DFT results

HSE06 run on Zr2Ni2Sn in Cmmm, No. 65, under biaxial strain of +1.5% in the (010) plane finished: volume = 17.8 Å³/atom; vs observed: unstrained Zr2Ni2Sn (P4/mbm): volume = 17.05 Å³/atom (diffraction)
PBEsol run on Pt2CuGa in I4/mmm, No. 139 finished: volume = 13.8 Å³/atom